Calculated properties

## ordered In0.5Ga0.5Se (Pmn21, No. 31)
PET-OMAD-S (machine-learned potential) results
Voigt–Reuss–Hill shear modulus: 18.39 GPa
E_Hill: 45.52 GPa
max. Γ phonon freq. (computed cell): 257.8 cm⁻¹
Poisson's ratio (Voigt–Reuss–Hill average): 0.237
aggregate compressional wave velocity V_P: 3.001 km s⁻¹
polycrystalline transverse sound velocity: 1.761 km s⁻¹

## Ag1 Te2 Y1 (I-42d, No. 122)
LDA results
electron band mass: 0.98 m0

## gallium monoselenide, freestanding sheet, two layers, turned 180°, Se over a hollow
rev-vdW-DF2 results
valence band maximum below the vacuum level: 5.7 eV

## molybdenum(IV) selenide, freestanding sheet, two layers, parallel, Se over a hollow
PBE+D3(BJ) results
bilayer binding energy: 0.529 J/m^2

## ordered Zr0.5Ti0.5Si0.5Ge0.5 (Pm, No. 6)
PET-OMAD-S (machine-learned potential) results
Voigt–Reuss–Hill shear modulus: 81.35 GPa
E_Hill: 202.8 GPa
max. Γ phonon freq. (computed cell): 413.0 cm⁻¹
Poisson's ratio (Voigt–Reuss–Hill average): 0.247
aggregate compressional wave velocity V_P: 6.319 km s⁻¹
polycrystalline transverse sound velocity: 3.664 km s⁻¹

## Cd1 Hg1 Se3 Zn1 (P3m1, No. 156)
PBEsol results
volume per atom: 26 Å^3/atom

## tetragonal rutile tin(IV) oxide
rigid-ion Morse (force field) results
volume per atom: 12 Å^3/atom
measured: volume 11.91 Å³/atom (diffraction)

## Al1 As1 Ga1 In1 P2 (Pmm2, No. 25), 1 + 1 superlattice
HSE06@PBE results
calculated band-gap energy: 1.8 eV

## S1 Se1 Zr1 (P3m1, No. 156)
HSE06@PBE results
calculated band-gap energy: 1.3 eV
measured: S1 Se1 Zr1 (alloy, P-3m1): band gap 1.32 eV (optical absorption)

## NaLiTeSe (P3m1), 4 + 4 superlattice
r2SCAN results
calculated band-gap energy: 0.3 eV

## molybdenum diboride (P63/mmc, No. 194)
r2SCAN results
remark: doubtful: it includes the strain energy of another functional's geometry
enthalpy of formation: -0.4 eV atom⁻¹
measured: MoB2 (phase not stated): formation enthalpy -23 kcal/mol (298 K)

## Ag2 As2 Eu1 Sr1 (P-3m1, No. 164)
PBEsol results
net magnetic moment μ: 1.2 μB per atom